crystal & symmetry & system & measured & functional & remark & result \\
\hline
GdCuSi2 & Cmcm & - & - & r²SCAN, with independent particles & - & film's extinction coefficient k at 365 nm 2.87; film's refractive index n at 365 nm 2.40 \\
La$_2$O$_5$Zn$_2$ & Pnma & - & - & DD-RSH-CAM with spin-orbit coupling & - & calculated band gap 4.64 eV \\
TlAsF6 & R-3 & (14-50) surface & - & r²SCAN+rVV10 & - & surface energy 0.23 J/m² \\
lambda-BLaO$_3$ & - & - & - & derived from AMSET without the carriers' screening of phonons (r²SCAN's bands fitted to HSE06's, with spin-orbit coupling), and from the phonons' Boltzmann equation (r²SCAN) & - & peak figure of merit with electrons at 600 K for the lattice scaled from 300 K 0.0487 \\
FeMo$_2$O$_8$Tl & P$\bar{3}$ & - & - & r²SCAN+U & - & calculated band gap 2.91 eV \\
inverse trirutile Cr$_2$O$_6$W & - & - & - & Boltzmann equation in r²SCAN+U & without scattering by spins & ratio of the best direction's lattice thermal conductivity to the worst's at 300 K by the Boltzmann equation in r2SCAN+U 1.09; lattice thermal conductivity in its worst direction at 300 K by the Boltzmann equation in r2SCAN+U 25.87 W/(m K); mean lattice thermal conductivity in r2SCAN+U at 300 K 26.63 W/(m K) \\
Sc5AsSe4 & Immm & - & - & anisotropic Eliashberg theory in r²SCAN & - & superconducting temperature by anisotropic Eliashberg theory in r2SCAN 3.5 K \\
CaCu$_2$Si & P2$_1$/c & - & - & r2SCAN & - & bulk modulus 88 GPa \\
BiO$_8$V$_2$Y & I$\bar{4}$m2 & - & - & r2SCAN & - & density 5.29 g/cm³; energy above competing phases 5 meV/atom; cohesive energy 5.91 eV/atom \\
C14 Fe$_2$Sc & - & - & net moment 0.773 μB/atom (at 4 K, from magnetisation isotherms, on a powder) & r2SCAN & - & largest atomic moment 2.49 μB; magnetisation 0.91 T; size of the spin polarisation at Fermi level 50 %; lead of parallel spins over the best other order 102 meV per magnetic atom \\
Hf$_6$O & R$\bar{3}$ & (11$\bar{2}$6) surface plane & - & r2SCAN & - & work function 3.45 eV \\
AuLuO$_2$ & R$\bar{3}$m & - & - & an optimally tuned hybrid (PBE-based, with a spin-orbit correction) & - & calculated excess of the least direct gap over the band gap, by the optimally tuned hybrid 0.00 eV \\
KLiP2O6 & C2/c & - & - & r2SCAN & - & shear modulus 18 GPa; Young's modulus 47 GPa \\
ordered BeTe$_{0.5}$Se$_{0.5}$ & I$\bar{4}$2d & (110) surface plane & - & r²SCAN+rVV10 & - & surface energy 0.62 J/m² \\
Sc2SeS2 & P-3m1 & - & - & HSE06+D3 & - & energy of formation -1.99 eV per atom \\
Au$_4$In$_3$Pb$_3$ & P3m1 & - & - & the Boltzmann equation for a metal (on r²SCAN's electron-phonon coupling, with PBEsol's spin-orbit correction) & - & mean free path of electrons at 300 K in r2SCAN, with any correction for spin-orbit coupling 6.4 nm; phonon-limited resistivity at 300 K in r2SCAN, with any correction for spin-orbit coupling 30.55 μΩ cm; resistivity at 300 K of a square wire 8 nm wide in r2SCAN, with any correction for spin-orbit coupling 45.2 μΩ cm; Drude lifetime of the electrons at 300 K in r2SCAN, with any correction for spin-orbit coupling 7.3 fs; ratio of the highest to the lowest resistivity by direction 1.55; phonon-limited resistivity at 300 K along the best direction 26.93 μΩ cm \\
GaRh$_2$Ta & Fm$\bar{3}$m & - & - & r2SCAN & - & energy of formation -0.59 eV per atom \\
Cs$_6$HgO$_2$ & P$\bar{3}$1m & (11$\bar{2}$0) surface plane & - & r²SCAN+rVV10 & perhaps lowered by a distortion & surface energy 0.15 J/m² \\
La$_3$MgN & Pm$\bar{3}$m & - & - & r²SCAN with the coupling to phonons & - & Sommerfeld coefficient γ in r2SCAN, with any correction for spin-orbit coupling 16.20 mJ/(mol K²) \\
Heusler Co$_2$FeGe & Fm$\bar{3}$m & - & - & r²SCAN+DMFT at 600 K with a fixed double counting, paramagnetic, with an assumed rate for phonons & - & resistivity at 600 K by DMFT 162 μΩ cm; paramagnet's Seebeck coefficient at 600 K by DMFT -41 μV/K \\
LiSe$_4$Sn$_3$ & I4/mmm & - & - & r²SCAN+rVV10 & - & volume 24.5 Å³ per atom \\
Bi$_2$CuO$_{12}$Se$_4$ & P2$_1$/c & - & - & r2SCAN & - & volume 15.6 Å³ per atom \\
Bi$_2$O$_5$Ti & Cmc2$_1$ & - & - & G₀W₀@r²SCAN (with r²SCAN's spin-orbit coupling added) & - & calculated least direct gap by G0W0 with spin-orbit coupling 4.03 eV; calculated excess of the least direct gap over the band gap by G0W0 with spin-orbit coupling 0.02 eV \\
CuGeNb & Pnma & (112) surface plane & - & r2SCAN & - & work function 4.66 eV \\